LuLi2Ag3 (P-3m1) by PBEsol → density of electronic states g(E) within roughly 0.4 eV on either side of the Fermi level 0.474 states/eV per atom, arithmetic mean of the Voigt and Reuss shear moduli 19.59 GPa, modulus of elasticity (Hill average) 52.92 GPa, highest zone-center phonon frequency of the computed cell 368.1 cm⁻¹, ν_H 0.351, polycrystalline longitudinal elastic wave velocity v_l 3.263 km s⁻¹
Mg5Al9 (R-3m), neutral antisite Al on the Mg sublattice (Al_Mg) (16-fold site), 56-atom supercell by BLYP → density of electronic states g(E) within roughly 0.4 eV on either side of the Fermi level 0.413 states/eV per atom
Heusler CeCu2In by PBEsol → density of electronic states g(E) within roughly 0.4 eV on either side of the Fermi level 2.054 states/eV per atom
Fe6GeSi (P4/mmm), neutral Si vacancy defect (Vac_Si), 32-atom supercell by N12 → density of electronic states g(E) within roughly 0.4 eV on either side of the Fermi level 0.876 states/eV per atom, spin polarisation near the Fermi level -48.85 %, net magnetic moment of the simulation cell (spin only) 53 μ_B, largest local spin magnetic moment μ_spin 2.317 μ_B
SrAl (C2/m) by WC → density of electronic states g(E) within roughly 0.4 eV on either side of the Fermi level 0.642 states/eV per atom
SrLa4 (I4/mmm), Eu-for-Sr substitution (Eu_Sr), 1/5 substitution by PBEsol → density of electronic states g(E) within roughly 0.4 eV on either side of the Fermi level 1.658 states/eV per atom, spin polarisation near the Fermi level 8.62 %, net magnetic moment of the simulation cell (spin only) 7.288 μ_B, largest local spin magnetic moment μ_spin 7.078 μ_B
La2PdZnAs2O2 (P-4m2), Sn substituting for As, 1 in 8 by vdW-DF3-opt2 → density of electronic states g(E) within roughly 0.4 eV on either side of the Fermi level 0.342 states/eV per atom
CrPtPd6 (P4/mmm), Ag-for-Pt substitution (Ag_Pt), 1/4 substitution by PBEsol → density of electronic states g(E) within roughly 0.4 eV on either side of the Fermi level 1.327 states/eV per atom, spin polarisation near the Fermi level 30.64 %, largest local spin magnetic moment μ_spin 2.664 μ_B
Ti2AlN (R3m), neutral Al interstitial, 28-atom cell by MS-B86bl (remark: doubtful: the cell, or its vacuum, may be too small for this result) → density of electronic states g(E) within roughly 0.4 eV on either side of the Fermi level 0.366 states/eV per atom
ytterbium dialuminide (Fd-3m), neutral Al vacancy defect (Vac_Al), 24-atom supercell by r2SCAN+D3(BJ)-ATM (remark: doubtful: the average over energy may be far from the value at the Fermi level itself, and can even change the other way) → density of electronic states g(E) within roughly 0.4 eV on either side of the Fermi level 3.087 states/eV per atom
Ta2Ru3Rh3 (Pm) by HSEsol → density of electronic states g(E) within roughly 0.4 eV on either side of the Fermi level 0.595 states/eV per atom, mixing energy relative to TaRh3 and TaRu3 in the P63/mmc structure -28.56 meV/atom
Pt3SeS3Te2 (P3m1), neutral Te vacancy defect (Vac_Te) (site 2 of 2), 36-atom supercell by r2SCAN+D3(BJ) → density of electronic states g(E) within roughly 0.4 eV on either side of the Fermi level 0.283 states/eV per atom
D019 WIr3 by TASK → density of electronic states g(E) within roughly 0.4 eV on either side of the Fermi level 0.518 states/eV per atom
Ti2Pt3Cu3 (R32), Pd-for-Pt substitution (Pd_Pt), 1/12 substitution by PBEsol → density of electronic states g(E) within roughly 0.4 eV on either side of the Fermi level 0.407 states/eV per atom
PdAuNiSn2 (P3m1) by HSE06 → density of electronic states g(E) within roughly 0.4 eV on either side of the Fermi level 0.266 states/eV per atom
Co2FeSi (Fm-3m) by r2SCAN → density of electronic states g(E) within roughly 0.4 eV on either side of the Fermi level 0.335 states/eV per atom, spin polarisation near the Fermi level -14.67 %, largest local spin magnetic moment μ_spin 3.091 μ_B [measured: ordered moment 2.6 μB (L2_1 full Heusler, for Fe, 300 K, XMCD at L2)]
ZnCu (Fd-3m) by optPBE-vdW → density of electronic states g(E) within roughly 0.4 eV on either side of the Fermi level 0.277 states/eV per atom
AgCuTl2Cl6 (I4/mmm), neutral antisite Tl on the Cl sublattice (Tl_Cl) (site 2 of 2), 30-atom supercell by r2SCAN → density of electronic states g(E) within roughly 0.4 eV on either side of the Fermi level 0.244 states/eV per atom
TiPdSi (P-62m), Zr substituting for Ti, 1 in 9 by HSE06 → density of electronic states g(E) within roughly 0.4 eV on either side of the Fermi level 0.399 states/eV per atom
PdNi4In (F-43m) by HSE06 → density of electronic states g(E) within roughly 0.4 eV on either side of the Fermi level 0.626 states/eV per atom
Zr5Sb3As (P63/mcm), P substituting for Sb, 1 in 12 by PBEsol → density of electronic states g(E) within roughly 0.4 eV on either side of the Fermi level 0.543 states/eV per atom
MnPd3 (P63/mmc), neutral O interstitial defect (O_i), 24-atom supercell by PBEsol → density of electronic states g(E) within roughly 0.4 eV on either side of the Fermi level 0.955 states/eV per atom, spin polarisation near the Fermi level 16.94 %, net magnetic moment of the simulation cell (spin only) 26.46 μ_B, largest local spin magnetic moment μ_spin 3.893 μ_B
TiRu2NiAl2 (P4mm), Mo-for-Ti substitution (Mo_Ti), 1/4 substitution by r2SCAN+SOC → density of electronic states g(E) within roughly 0.4 eV on either side of the Fermi level 0.516 states/eV per atom
In3Al5P6Sb2 (Cm), neutral Cu interstitial defect (Cu_i), 48-atom supercell by WC (remark: doubtful: a label or description may not fit the structure that was computed) → density of electronic states g(E) within roughly 0.4 eV on either side of the Fermi level 0.078 states/eV per atom